First-principles data

Q: What does PBEsol+DMFT give for ZrTiC (P-62m)?
A: The maximum PM-phase persistent d-shell moment is 0.111 Bohr magnetons, the max. d-shell μ_inst is 1.585 Bohr magnetons and the QP mass enhancement is 1.080.

Task: estimate the PBEsol result for Ga2AlP2As (Cm) (-0.8% uniaxial strain parallel to [100]) (remark: without LO-TO splitting).
Answer: highest optical phonon frequency at Γ 434 cm^-1

Task: estimate the PBEsol result for Sr2Al2Si2PN5 (P1).
Answer: bulk elastic modulus 136 GPa

Task: estimate the r²SCAN+rVV10 result for Ti2TaS5Se (P3m1) (at 1.5 GPa).
Answer: DOS near EF (about ±0.2 eV) 0.310 states/eV per atom

Q: What does r²SCAN give for Rb2CdZrO4 (I-4)?
A: The electron effective mass is 0.54 m₀.

Task: estimate the HSE06 result for InBiO2 (P6_3/mmc) (-3.6% (11-20) biaxial strain).
Answer: lowest zone-center optical phonon frequency (negative if imaginary) 28.76 cm^-1

Task: estimate the PBEsol result for SnP2 (Pa-3).
Answer: calculated band gap Eg 0.00 eV

Task: estimate the PBEsol result for Sc3TlC (Pm-3m) (remark: without LO-TO splitting).
Answer: highest optical phonon frequency at Γ 458 cm^-1

Task: estimate the r²SCAN result for AgCuCdSiTe4 (I-4).
Answer: harmonic mean of the directional hole effective masses 0.207 m₀

Task: estimate the r²SCAN+D3(BJ)-ATM result for tetragonal LiYO2 (I4_1/amd).
Answer: electron effective mass 0.49 m₀

Task: estimate the r²SCAN+D4 result for Zn6S5Te (Cm).
Answer: mean atomic volume 20.7 Å³ per atom

Task: estimate the r²SCAN result for A15 V3Ge.
Answer: lowest zone-center optical phonon frequency (negative if imaginary) 144.6 cm^-1

Task: estimate the rev-vdW-DF2 result for Sr2CaGaN3 (P4/mmm).
Answer: calculated band gap Eg 0.00 eV

Task: estimate the PET-OMAD-S+D3(BJ) (machine-learned potential) result for SrBaPCl (P3m1) (remark: without LO-TO splitting).
Answer: highest optical phonon frequency at Γ 252 cm^-1

Task: estimate the HSE06 result for MgAg2SiS4 (I-42m) (at 1 gigapascals).
Answer: mean atomic volume 21.4 Å³ per atom

Task: estimate the r²SCAN result for Ti2ZrC (C2/m) (remark: doubtful).
Answer: ⟨vF⟩ 2.321 10⁵ m/s

Task: estimate the HSE06 result for ZrVO4 (Pc).
Answer: mean atomic volume 10.6 Å³ per atom

Q: What does r²SCAN give for K2Tl3InBr6 (C2) (remark: without LO-TO splitting)?
A: The highest optical phonon frequency at Γ is 126 cm^-1.

Q: What does EAM (force field) give for Au3Cu (I4/mmm)?
A: The mean atomic volume is 15.3 Å³ per atom.
When Au3Cu (Pm-3m) is measured, the volume is 15.76 Å³/atom (diffraction).

Task: estimate the r²SCAN result for Ag3NbS2TeSe (Cm) (+2% (001) biaxial strain).
Answer: distance from Te to its farthest first-shell neighbor 2.776 Å and (001) out-of-plane strain -0.770 %

Q: What does evGW0@r²SCAN give for Sc2ZnSnO6 (R3) (-1% uniaxial strain parallel to [0001])?
A: The calculated band gap Eg is 5.36 eV.

Task: estimate the PET-OMat-S (machine-learned potential) result for HgZn3SeTe3 (P3m1).
Answer: mean atomic volume 29.8 Å³ per atom

Task: estimate the HSE06 result for LuAgO (P4/nmm).
Answer: maximum zone-centre vibrational frequency of the computational cell 630.6 cm^-1

Task: estimate the BEEF-vdW result for ZrPt2Ag (I4/mmm).
Answer: in-plane ρ0 × λ (⊥ c) 17.81 10⁻¹⁶ Ω m² and ρ0 × λ (∥ c) 11.25 10⁻¹⁶ Ω m²